DFT results

formula, symmetry, case, functional, calculated bandgap [eV], lab value
rhombohedral NaNCO, R3m, "(0001) biaxial strain, ε_∥ = +2%, ε_⊥ = 0", HSE06@PBE, 5.89, -
rhombohedral ordered Mg0.5Zn0.5O, R-3m, (0001) in-plane biaxial strain of +4.5%, PBE+D3(BJ), 2.14, "Mg0.5Zn0.5O (alloy, P63mc): band gap = 4.5 eV (film)"
tetragonal lithium calcium germanate, I-42m, -, HSE06@PBE, 6.12, -
tetragonal Ba2ZnN2, I4/mmm, -, HSE06@PBE, 1.33, -
cubic CuPd, Pm-3m, constrained to the BePd lattice, PBE, 0.00, -
zinc-blende cadmium telluride, F-43m, (001) in-plane biaxial strain of +1%, GW (G0W0@PBE), 1.35, unstrained CdTe (F-43m): band gap = 1.56 eV (0 K)
AuIn2, Fm-3m, -1% uniaxial strain along [001], PBE+D3(BJ), 0.00, "unstrained AuIn2 (Fm-3m): band gap = 0 eV (a metal, no gap)"
TiSiO4, I-4m2, "+2.4% uniaxial strain along [110], other dimensions held", HSE06, 3.60, -